Computed values

WMoSi$_{4}$ in No. 12 / optB88-vdW / N(E) within ~0.2 eV of E$_{F}$: 0.085 states/eV per atom
stishovite (SiO2) in P42/mnm / HSEsol / calculated direct gap E$_{g}$,dir: 7.232 eV; vs measured: optical gap = 8.75 eV (single crystal, 290 K, optical absorption threshold)